DFT results

MoIr in P4/mmm
functional: DFT-r2SCAN
lattice constant a: 2.749 Å
unit-cell edge length c: 3.902 Å
D$_{calc}$: 16.23 g/cm^3
average nearest-neighbour interatomic distance: 2.749 Å

Mg$_2$CdHg$_4$Se$_7$ in R3m
functional: DFT-r2SCAN
remark: doubtful: the gap is so narrow that the bands may be crossed or inverted
calculated energy band gap: 0.12 eV

Rh$_2$Cu$_3$Al$_3$ in P-62m
functional: HSE12s
calculated energy band gap: 0.00 eV

Zr4AgAl3 in I4/mmm
functional: DFT (LDA)
volume per atom: 18.4 Å³/atom

ZrTaSi in P4/nmm
functional: TM
E$_{form}$: -0.81 eV atom⁻¹

HfZrSnS6 in Cm, -1% biaxial strain in the (001) plane
functional: GW (G₀W₀@r2SCAN)
calculated energy band gap: 1.72 eV

AuPbTeF in P4/nmm, at 6 GPa
functional: DFT-r2SCAN
remark: doubtful: two programs disagree under PBEsol
mean electronic dielectric constant ε$_∞$: 13.84
long-wavelength index of refraction (isotropic average): 3.720

BaTeSe$_2$ in P4mm, -1% biaxial strain in the (001) plane
functional: LAK
E$_{strained}$ − E$_{unstrained}$: 2.825 meV atom⁻¹
average of the two in-plane principal stresses (tension taken as positive): -1.408 GPa

Al$_6$P$_3$As$_2$Sb in P3m1
functional: HLE17
calculated energy band gap: 1.11 eV

HfTiMoAg in P4mm
functional: PET-OMat-S (machine-learned potential)
volume per atom: 18.0 Å³/atom

W$_2$Cu in P-3m1
functional: SevenNet-0 (machine-learned potential)
lowest optical phonon frequency at Γ (imaginary shown as negative): 71.62 cm-1

MgNb$_2$O$_6$ in C2/m
functional: WC
remark: doubtful: it includes the strain energy of another functional's geometry
E$_{form}$: -2.77 eV atom⁻¹
measured: MgNb2O6 (Pbcn): formation enthalpy -2576 kJ/mol (powder, DSC heat of reaction of MgO with Nb2O5)